DFT results

Formula, Space group, Theory, Volume per atom [A^3/atom], measured
C15 NbCr2, #227, vdW-DF3-opt2, 13.7, volume = 14.13 Å³/atom (diffraction)
chalcopyrite magnesium silicon diphosphide, -, HSE06+D3, 20.0, volume = 20.65 Å³/atom (diffraction)
Sr2SnS3F2, #62, B3LYP, 22.1, volume = 20.79 Å³/atom (diffraction)
hexagonal erbium disilicide, -, HSEsol, 18.0, -
CaFe4Sb12, #204, vdW-DF3-opt2, 22.5, -
CsCl-type IrAl, -, revTPSS, 13.3, -
ScSI, #59, BEEF-vdW, 32.3, -
Fe2BP3O12, P63/m, r2SCAN, 11.5, "volume = 11.49 Å³/atom (293 K, diffraction)"
spinel zinc iron oxide, #227, LAK, 11.0, volume = 10.74 Å³/atom (diffraction)
CsCl-type YIr, -, HSE06+D3, 18.9, volume = 19.65 Å³/atom (diffraction)
gamma-caesium lead triiodide, -, HSEsol, 46.6, "volume = 44.39 Å³/atom (293 K, diffraction)"
BaNd2ZnO5, #140, revPBE, 15.4, volume = 14.72 Å³/atom (diffraction)
cobalt triantimonide skutterudite, -, AM05, 22.6, volume = 23.05 Å³/atom (diffraction)
CsCl-type TmCd, -, LDA, 22.9, volume = 24.21 Å³/atom (diffraction)
rock-salt RbF, Fm-3m, vdW-DF-cx, 22.6, volume = 22.43 Å³/atom (diffraction)
Na3Sn2ClF6, #167, SCAN, 16.6, -
chalcopyrite cadmium tin diarsenide, #122, r2SCAN+D4, 28.0, -
HfRh, #221, r2SCAN, 17.2, volume = 16.80 Å³/atom (diffraction)
tetrachlorotitanium (TiCl4), #14, PBEsol, 34.1, "volume = 29.62 Å³/atom (150 K, diffraction)"
perite (PbBiO2Cl), -, HSE06, 19.8, volume = 19.49 Å³/atom (diffraction)
Hf5Sn3, #193, r2SCAN, 21.8, volume = 22.19 Å³/atom (diffraction)
Pb2Nb2O3(SeO3)4, #15, r2SCAN+D3, 15.4, "volume = 15.45 Å³/atom (293 K, diffraction)"
diiron arsenide (Fe2As), #129, r2SCAN+D4, 13.8, volume = 13.10 Å³/atom (diffraction)
TlHgCl3, #62, LAK, 29.5, -